First-principles data

rVV10 run on PbZnTe2 (R3m), +2% biaxial strain in the (0001) plane, other dimensions held finished: effective mass of electrons = 0.34 m₀
OFR2 run on manganese perrhenate (MnRe2O8) (P-3m1), +1.5% biaxial strain in the (0001) plane (remark: not the ground state) finished: magnetic moment per atom = 0.45 μB per atom
PET-MAD-S 1.6 (machine-learned potential) run on MgLa2 (I4/mmm), at 6 GPa (remark: doubtful: it relaxed to a cell whose proportions differ from the given one's by over 8%) finished: atomic volume = 27.5 Å³/atom
HSE06+D3 run on C5H5Cl3Ti (P2_1/m), at 1.5 GPa finished: computed band-gap energy = 3.82 eV
BEEF-vdW run on NiCu4Al2 (I4mm) (remark: doubtful: the cells may differ in a second way, such as a distortion that only some of them made, so their differences needn't come from the stated change) finished: average DOS within approximately ±0.2 eV of the Fermi level = 0.394 states/eV per atom
DFT (r2SCAN) run on monoclinic niobium(IV) telluride (C2/m) finished: shortest Nb nearest-neighbour distance = 2.675 Å, maximum first-shell Nb–neighbour separation r_max = 2.932 Å
DFT (r2SCAN) run on SrN6 (P21/m) finished: atomic volume = 14.3 Å³/atom
r2SCAN+D3(BJ) run on C14H14N4O4 (P-1) finished: atomic volume = 9.1 Å³/atom; vs expt.: volume 9.93 Å³/atom (298 K, diffraction)
DFT-PBEsol run on Na2PbSiSe4 (I-42m) finished: effective mass of electrons = 0.44 m₀
HISS run on Rb4IrS4 (C2/m) (remark: not the ground state) finished: lowest q = 0 optical phonon frequency ν_opt (minus sign if imaginary) = 47.93 1/cm
MACE-MPA-0 (machine-learned potential) run on CrPd9Au2 (I4/mmm) finished: atomic volume = 15.8 Å³/atom
rMS-RPBEl run on MnAu (Pm-3m) (remark: doubtful: the cell's symmetry or starting geometry may have kept it from a lower structure) finished: average DOS within approximately ±0.4 eV of the Fermi level = 0.459 states/eV per atom, largest atomic spin magnetic moment = 4.027 μB; vs expt.: MnAu (body-centred tetragonal, c/a < 1, P4/mmm): ordered moment 4.2 μB (for Mn)